Cs2SnIClBr2 (Pm) by r²SCAN → electron effective mass 1.19 m_0
C5H7N11O6 (P-1) by HSE06+D3(BJ) (remark: doubtful: the cell isn't fully relaxed) → calculated band gap E_g 3.14 eV
PtPdLiGa (P4mm) by HSEsol → cell volume per atom 13.3 A^3/atom
NbCr2InB4 (Pmmm) by r²SCAN → cell volume per atom 10.2 A^3/atom
GaAl2B2As5 (R3m) by evGW0@r²SCAN → lowest photon energy hν with α ≥ 10 μm⁻¹ 3.078 eV, reflectance (589 nm) 28.39 %, real refractive index (589 nm) 3.279, absorption index k at 589 nm 0.084, real refractive index (193 nm) 2.158, absorption index k at 193 nm 3.314
Pt3RhCo6 (P3m1) by HSE → mean density of states in a window of roughly ±0.2 eV centred on E_F 0.372 states/eV per atom, spin polarisation near the Fermi level -15.95 %, largest atomic spin magnetic moment 2.301 Bohr magnetons
SrMgAl4 (P6/mmm), using the SrMgGa4 cell parameters by GGA-PBEsol → bulk modulus K 64 GPa
Sc4Ni6SiGe (P-3m1), +1.6% strain applied along the [11-20] axis by GGA-PBEsol → cell volume per atom 13.8 A^3/atom
Al2B3N3P2 (R3m) by r²SCAN+rVV10 → mean density of states in a window of roughly ±0.2 eV centred on E_F 0.120 states/eV per atom
BiFe2AlO6 (P4/mmm) by optPBE-vdW → net magnetic moment μ 0.54 μB per atom
MgNi2O3 (C2/m) by MACE-MPA-0 (machine-learned potential) → bulk modulus K 173 GPa
AgGaTe2 (Amm2), -2.4% strain applied along the [010] axis by HSE → calculated band gap E_g 0.00 eV [observed: unstrained AgGaTe2 (I-42d): band gap = 1.32 eV]
RuW3Ni2Ag2Al8 (Fmmm) by BEEF-vdW → mean density of states in a window of roughly ±0.4 eV centred on E_F 0.459 states/eV per atom
Hf4MoSi3C8 (P3m1) by GGA-PBEsol → mean density of states in a window of roughly ±0.4 eV centred on E_F 0.244 states/eV per atom
C6H4S4 (P-1) by r²SCAN+rVV10 → cell volume per atom 13.9 A^3/atom [observed: volume = 14.46 Å³/atom (100 K, diffraction)]
MnAu2 (I4/mmm) by GGA-PBEsol → volumetric mass density 15.53 g cm⁻³, ⟨d_NN⟩ 2.737 Å, lattice constant a 3.338 Å, average distance from the Au site to its 10 nearest neighbors 2.790 Å [observed: density = 15.33 g/cm³ (body-centred tetragonal, powder, Debye-Scherrer X-ray diffraction), a = 3.359, c = 8.746 Å (C11b)]